Calculated properties

## GaSe (gallium monoselenide), free-standing 2D crystal, constrained to the GaS lattice
HSEsol results
ionization potential (IP): 6.32 eV

## CuSbS$_{2}$ (copper antimony disulphide) in No. 160
optB88-vdW results
V/N: 23.0 Å3/atom
observed: CuSbS2 (Pnma): volume = 20.69 Å³/atom (diffraction)